Simulation summary

compound	space group	system	experiment	functional	remark	result
GaAuSeTe	-	2D sheet	-	DFT-PBE	-	near-Fermi-level density of states (DOS, window half-width ≈ 0.2 eV) 0.610 states/eV per atom
GeSi3C3Sn	P3m1, #156	-	-	GFN1-xTB (tight binding)	-	near-Fermi-level density of states (DOS, window half-width ≈ 0.2 eV) 0.105 states/eV per atom; Hill-averaged shear modulus G_H 45.61 GPa; Hill-averaged Young's modulus 123.4 GPa; elastic stiffness coefficient c11 233.5 GPa; elastic stiffness coefficient c12 75.22 GPa; elastic stiffness coefficient c13 97.77 GPa
Cu3V13	P4/mmm, #123	-	-	DFT-PBEsol	-	E_f 0.08 eV/atom
Ni4PtMnFe2	Pmm2, #25	-	-	optB88-vdW	not the ground state	near-Fermi-level density of states (DOS, window half-width ≈ 0.2 eV) 0.963 states/eV per atom; spin polarization P close to the Fermi level -32.56 %; largest local magnetic moment (spin contribution) 3.054 μB
CdBeNBr	P3m1, #156	at 5 GPa	-	DFT-PBEsol	-	cell volume per atom 16.9 Å³ per atom
GaIn3Te2Se2	P3m1, #156	+2.4% biaxial strain in the (0001) plane	-	r2SCAN+D3(BJ)	-	cell length a 4.202 Å; lattice constant c 16.96 Å; mass density 5.295 g/cm3; nearest-neighbor distance averaged over all atoms 2.704 Å; shortest bond length from Te to its first coordination sphere 2.813 Å; longest center-to-vertex distance in the Te coordination polyhedron 2.817 Å
HfGeSi2O8	Pm	+3% biaxial strain in the (010) plane, other dimensions held	-	optB86b-vdW	-	electron band mass 0.49 m0
NiFe2MnB2	Fmm2, #42	+5.4% shear strain between [100] and [010]	-	DFT (LDA)	-	near-Fermi-level density of states (DOS, window half-width ≈ 0.2 eV) 0.596 states/eV per atom; spin polarization P close to the Fermi level 6.56 %; largest local magnetic moment (spin contribution) 2.275 μB
NbBiK2O6	Pmm2, #25	-	-	DFT (LDA)	doubtful: it includes the strain energy of another functional's geometry	E_f -2.16 eV/atom
zirconium germanate (ZrGeO4)	I-4m2, #119	+3% biaxial strain in the (110) plane	unstrained ZrGeO4 (I41/a): volume 10.41 Å³/atom (diffraction)	DFT-PBE	-	cell volume per atom 13.3 Å³ per atom
Fe2AsBr	P-6m2, #187	spins ferromagnetic	-	optB88-vdW	-	net magnetic moment μ 0.89 μB/atom
cadmium indium telluride (CdIn2Te4)	P1, #1	-	CdIn2Te4 (I-4): volume 34.10 Å³/atom (diffraction)	DFT-PBE	-	cell volume per atom 37.2 Å³ per atom
PbCs2S3	Cmcm, #63	-	-	RPBE	-	calculated smallest valence-to-conduction band gap at the same k-point 0.664 eV
BaSnF4	P4/nmm	-	-	DFT (LDA)	-	cell volume per atom 16.0 Å³ per atom
Ga3In	P6_3/mmc, #194	-	-	SCAN	doubtful: it includes the strain energy of another functional's geometry	E_f 0.16 eV/atom
hexagonal-diamond germanium	-	-	Ge (Fd-3m): volume 22.63 Å³/atom (diffraction)	PW91	-	cell volume per atom 24.1 Å³ per atom
rhombohedral potassium niobate	-	-	KNbO3 (orthorhombic perovskite, Amm2): formation enthalpy -2.769 eV/atom (powder, 298 K, oxide melt solution calorimetry with thermochemical cycle)	DFT-PBEsol	-	E_f -2.62 eV/atom
lithium hexafluorostannate (Li2SnF6)	P-31m, #162	-	-	DFT-PBE	-	cell volume per atom 11.3 Å³ per atom
indium arsenide (InAs)	-	+2% uniaxial strain along [111]	-	DFT-PBEsol	-	lowest Γ-point phonon frequency excluding acoustic modes (imaginary reported as negative) 204.6 cm⁻¹
NiCoFe	I4mm, #107	-	-	DFT (LDA)	-	near-Fermi-level density of states (DOS, window half-width ≈ 0.2 eV) 1.160 states/eV per atom; ⟨v_F⟩ 2.614 10⁵ m/s; spin polarization P close to the Fermi level -64.40 %; largest local magnetic moment (spin contribution) 2.423 μB
InSc4N5	R-3m, #166	+2% biaxial strain in the (0001) plane	-	WC	-	hole eff. mass (directional harmonic avg.) 0.587 m0
Al6NbCo	C2/m, #12	on the lattice of TiNbAl6	-	DFT (LDA)	-	near-Fermi-level density of states (DOS, window half-width ≈ 0.2 eV) 0.496 states/eV per atom
ReO3-type tungsten trioxide	-	-	WO3 (P21/c): smallest direct gap 3.5 eV (direct optical gap, photoelectrochemical)	HSE06@PBE	-	calculated smallest valence-to-conduction band gap at the same k-point 3.176 eV
Ni2AsBr	P-6m2, #187	at 5 GPa	-	DFT-PBE	-	cell volume per atom 15.8 Å³ per atom
beta-tellurium trioxide	-	-	-	PBE+D3(BJ)	without LO-TO splitting	highest-frequency Γ mode without LO–TO splitting 650 cm⁻¹
B2 PdAl	Pm-3m	-	-	DFT-PBEsol	-	cell volume per atom 14.1 Å³ per atom
In2Ni2Ba4O9	Fmmm, #69	-	-	PBE+U	-	E_f -2.20 eV/atom
WCu2Li2S4	I-42m, #121	-	-	PET-OMat-S (machine-learned potential)	-	elastic stiffness coefficient c44 24.68 GPa
TiZn	R-3m	-	-	PW91	-	near-Fermi-level density of states (DOS, window half-width ≈ 0.2 eV) 0.719 states/eV per atom; ⟨v_F⟩ 3.673 10⁵ m/s
MgGeSn2O6	R3, #146	-	-	MACE-MPA-0 (machine-learned potential)	-	Hill-averaged shear modulus G_H 41.82 GPa; Hill-averaged Young's modulus 113.0 GPa; elastic stiffness coefficient c11 209.2 GPa; elastic stiffness coefficient c12 133.6 GPa; elastic stiffness coefficient c13 82.59 GPa; elastic stiffness coefficient c33 154.0 GPa
Al3Sc4N7	R-3m, #166	-	-	DFT-PBEsol	-	hole eff. mass (directional harmonic avg.) 0.455 m0
WC-type niobium nitride	-	-	NbN (phase not stated): formation enthalpy -56.2 kcal/mol, or -1.22 eV/atom (298 K)	AM05	doubtful: it includes the strain energy of another functional's geometry	E_f -1.45 eV/atom